{"formula": "hexagonal niobium monosulfide", "sg": "P-6m2", "case": "+1% biaxial strain in the (10-10) plane", "xc": "rev-vdW-DF2", "cell volume per atom [Å³/atom]": 15.9, "experiment": "unstrained NbS (P-6m2): volume 15.55 Å³/atom (diffraction)"}